* In2BAs3 (Imm2, orthorhombic): PW91 formation energy from the elements -0.02 eV/atom
* BaZnOS (Cmcm): PBEsol formation energy from the elements -1.87 eV/atom
* Ge4STe3 (Cm, monoclinic): RPBE (remark: doubtful: it includes the strain energy of another functional's geometry) formation energy from the elements -0.09 eV/atom
* AlScN2 (Pmmn, orthorhombic): LDA formation energy from the elements -1.88 eV/atom
* LiCuInGaO4 (P3m1): PBE formation energy from the elements -1.41 eV/atom
* TaTiGe2Si2 (C2, monoclinic): r2SCAN formation energy from the elements -0.37 eV/atom
* Ag2CO3 (P63/mmc, hexagonal): PBEsol+D3 formation energy from the elements -0.66 eV/atom; vs lab value: Ag2CO3 (P21/m): formation enthalpy = -505.8 kJ/mol (298 K)
* Al4P3As (Cm, monoclinic): PBE+D3(BJ) (remark: doubtful: it includes the strain energy of another functional's geometry) formation energy from the elements -0.54 eV/atom
* Al2NaKTe4 (I422, tetragonal): rev-vdW-DF2 formation energy from the elements -0.74 eV/atom
* SnGe4Se2Te3 (Cm, monoclinic): PET-MAD-S 1.6 (machine-learned potential) formation energy from the elements -0.12 eV/atom
* Ga2ScN3 (Cm): MACE-MPA-0 (machine-learned potential) formation energy from the elements -0.87 eV/atom
* BiSbTe3 (P2/m, monoclinic): r2SCAN+D4 (remark: doubtful: it includes the strain energy of another functional's geometry) formation energy from the elements -0.19 eV/atom
* Ta2AsP (Imm2, orthorhombic): PBEsol formation energy from the elements -0.81 eV/atom
* PbBr2 (P-3m1, trigonal), isolated sheet, 1 ML: PBE (remark: doubtful: it includes the strain energy of another functional's geometry) formation energy from the elements -1.03 eV/atom
* Mn2CaSe4 (Fd-3m, cubic): PW91 (remark: not the ground state; doubtful: it includes the strain energy of another functional's geometry) formation energy from the elements -0.73 eV/atom
* TiZrN2 (R-3m, rhombohedral): LDA (remark: doubtful: it includes the strain energy of another functional's geometry) formation energy from the elements -2.36 eV/atom
* YSiGeTaO8 (I-4, tetragonal): SevenNet-0 (machine-learned potential) formation energy from the elements -2.67 eV/atom
* CoAg (P-6m2): WC (remark: doubtful: it includes the strain energy of another functional's geometry) formation energy from the elements 0.50 eV/atom
* B2 RuAl (Pm-3m): RPBE (remark: doubtful: it includes the strain energy of another functional's geometry) formation energy from the elements -0.63 eV/atom; vs lab value: formation enthalpy = -109 kJ/mol, or -0.5649 eV/atom (calorimetry)
* ZrHfN2 (P-6m2, hexagonal): PET-OMat-S (machine-learned potential) formation energy from the elements -1.77 eV/atom
* cubic CoGe: PBE (remark: doubtful: it includes the strain energy of another functional's geometry) formation energy from the elements -0.09 eV/atom
* KBiS2 (R-3m): PBEsol (remark: doubtful: it includes the strain energy of another functional's geometry) formation energy from the elements -0.84 eV/atom
* VNbSnS6 (Cm, monoclinic): r2SCAN (remark: doubtful: it includes the strain energy of another functional's geometry) formation energy from the elements -0.86 eV/atom
* C54-TiSi2: PBE (remark: doubtful: it includes the strain energy of another functional's geometry) formation energy from the elements -0.55 eV/atom; vs lab value: formation enthalpy = -42.9 kcal/mol (298 K)
* InAlPAs (R3m): PBE formation energy from the elements -0.36 eV/atom
* Sn2GeSiO8 (P-1): PBEsol formation energy from the elements -1.94 eV/atom
* In3La (Pm-3m, cubic): PET-OMAD-S (machine-learned potential) formation energy from the elements -0.47 eV/atom; vs lab value: formation enthalpy = -209 kJ/mol (AuCu3 type, 298 K, calorimetry)
* Mo2W2NbTa (Amm2, orthorhombic): PBE (remark: doubtful: it includes the strain energy of another functional's geometry) formation energy from the elements -0.06 eV/atom
* Hg3O2Cl2 (P21/c): PBE+D3 (remark: doubtful: it includes the strain energy of another functional's geometry) formation energy from the elements -0.53 eV/atom
* Au4N3F3 (C2, monoclinic): PET-MAD-S 1.6 (machine-learned potential) formation energy from the elements 0.33 eV/atom
* NbP (I41md, tetragonal): LDA formation energy from the elements -1.13 eV/atom
* Ta2YLa5O14 (C2/m, monoclinic): r2SCAN formation energy from the elements -3.69 eV/atom